Task: estimate the HSE06, of the electrons alone, at long wavelengths result for HgLiB3O6 (P2_1, #4).
Answer: n_max − n_min 0.226 and optical index n 1.625

Task: estimate the r²SCAN, of the electrons alone result for ordered Ta0.5Nb0.5OCl2 (Cm, #8).
Answer: n_max − n_min 0.543 and optical index n 2.219

Q: What does r²SCAN, of the electrons alone, at long wavelengths give for K2P2O5F2 (C2/c, #15)?
A: The n_max − n_min is 0.034 and the optical index n is 1.467.

Task: estimate the r²SCAN, of the electrons alone, at long wavelengths result for Li2AlCl5 (lithium aluminum chloride) (P-1, #2).
Answer: n_max − n_min 0.003 and optical index n 1.642

Task: estimate the r²SCAN, of the electrons alone result for WO2(SO4) (Pc).
Answer: n_max − n_min 0.359 and optical index n 1.868

Task: estimate the r²SCAN, of the electrons alone, at long wavelengths result for Te2SeO7 (Pmn2_1, #31).
Answer: n_max − n_min 0.023 and optical index n 1.993

Experimentally, HgSe (F-43m) has a refractive index of 3.46 (at 589 nm).
Task: estimate the r²SCAN, of the electrons alone result for cinnabar-type HgSe (P3221).
Answer: n_max − n_min 0.389 and optical index n 3.080

Q: What does r²SCAN, of the electrons alone give for Mg(SCN)2 (C2/m)?
A: The n_max − n_min is 0.424 and the optical index n is 1.785.

Q: What does r²SCAN, of the electrons alone, at long wavelengths give for Sn2SeBr2 (C2/m, #12)?
A: The n_max − n_min is 0.490 and the optical index n is 2.799.

Q: What does r²SCAN, of the electrons alone give for TlGaSn2Se6 (P1)?
A: The n_max − n_min is 0.112 and the optical index n is 2.661.

Q: What does r²SCAN, of the electrons alone, at long wavelengths give for anti-PbCl2-type Cs2Se?
A: The n_max − n_min is 0.032 and the optical index n is 1.964.

Q: What does r²SCAN, of the electrons alone, at long wavelengths give for HgSCNCl (Pnma, #62)?
A: The n_max − n_min is 0.426 and the optical index n is 1.978.

Measurements on LiBeF3 (phase not stated) find a refractive index of 1.35.
Task: estimate the r²SCAN, of the electrons alone, at long wavelengths result for LiBeF3 (lithium beryllium fluoride) (Fmmm, #69).
Answer: n_max − n_min 0.015 and optical index n 1.270

Task: estimate the r²SCAN, of the electrons alone, at long wavelengths result for ScICl4 (C2/m).
Answer: n_max − n_min 0.511 and optical index n 1.954

Task: estimate the r²SCAN, of the electrons alone, at long wavelengths result for CsZnSb (P63/mmc).
Answer: n_max − n_min 1.252 and optical index n 3.050

Q: What does r²SCAN, of the electrons alone, at long wavelengths give for Rb2PdTe2 (rubidium palladium telluride) (Immm, #71)?
A: The n_max − n_min is 1.345 and the optical index n is 2.553.

Task: estimate the r²SCAN, of the electrons alone, at long wavelengths result for NaZnP (sodium zinc phosphide) (P4/nmm, #129).
Answer: n_max − n_min 0.450 and optical index n 2.800

As measured, TeO2 (P41212) has a refractive index of 2.35. As measured, TeO2 (tellurite, Pbca) has a size of the birefringence of 0.35 (single crystal, at 671 nm).
Task: estimate the r²SCAN, of the electrons alone result for TeO2 (P2_1/c, #14).
Answer: n_max − n_min 0.457 and optical index n 1.923

Q: What does r²SCAN, of the electrons alone, at long wavelengths give for AuCu3B4Se8 (P-4, #81)?
A: The n_max − n_min is 0.071 and the optical index n is 3.059.

Task: estimate the r²SCAN, of the electrons alone, at long wavelengths result for Na3SbO4 (P2/c, #13).
Answer: n_max − n_min 0.128 and optical index n 1.736

Measurements on BN (hexagonal layered (hBN), P63/mmc) find a size of the birefringence of 0.9 (single crystal, at 250 nm, optically negative, imaging spectroscopic ellipsometry). Measurements on BN (phase not stated) find a refractive index of 2.117 (at 589 nm, cation coordination 4, mean if anisotropic).
Task: estimate the r²SCAN, of the electrons alone result for BN (Imm2, #44).
Answer: n_max − n_min 0.441 and optical index n 1.832

Q: What does r²SCAN, of the electrons alone, at long wavelengths give for K2Na2Se3S3 (P1)?
A: The n_max − n_min is 0.840 and the optical index n is 2.333.

Q: What does HSE06+D3, of the electrons alone, at long wavelengths give for LiAsTe2 (R-3m, #166)?
A: The n_max − n_min is 1.421 and the optical index n is 4.600.

Task: estimate the r²SCAN, of the electrons alone result for HgWO4 (mercury tungsten oxide) (C2/c, #15).
Answer: n_max − n_min 0.272 and optical index n 2.182

When AlLuO3 (Pnma) is measured, the refractive index is 1.94 (single crystal, at 365 nm, Ce-activated).
Q: What does r²SCAN, of the electrons alone, at long wavelengths give for AlLuO3 perovskite?
A: The n_max − n_min is 0.036 and the optical index n is 1.956.

Q: What does r²SCAN, of the electrons alone give for IrRhI4Cl2 (C2, #5)?
A: The n_max − n_min is 0.726 and the optical index n is 2.525.

As measured, TlF (Pbcm) has a refractive index of 2.055 (at 589 nm).
Task: estimate the r²SCAN, of the electrons alone, at long wavelengths result for TlF (thallium fluoride) (Pbcm, #57).
Answer: n_max − n_min 0.055 and optical index n 2.110

Task: estimate the r²SCAN, of the electrons alone, at long wavelengths result for K2AgP (potassium silver phosphide) (Cmcm, #63).
Answer: n_max − n_min 0.594 and optical index n 2.441

When Sb2O3 (Pccn) is measured, the size of the birefringence is 0.17 (valentinite, single crystal) and the refractive index is 2.35 (orthorhombic, at 589 nm).
Task: estimate the r²SCAN, of the electrons alone, at long wavelengths result for Sb2O3 (Pccn).
Answer: n_max − n_min 0.195 and optical index n 2.250

Task: estimate the r²SCAN, of the electrons alone, at long wavelengths result for LiGeBr3 (P63).
Answer: n_max − n_min 0.051 and optical index n 2.120

Task: estimate the r²SCAN, of the electrons alone, at long wavelengths result for Sn8Ba13Si6As22 (I-42m, #121).
Answer: n_max − n_min 0.163 and optical index n 3.295

Task: estimate the r²SCAN, of the electrons alone, at long wavelengths result for Ag2BaGeS4 (I222, #23).
Answer: n_max − n_min 0.200 and optical index n 2.458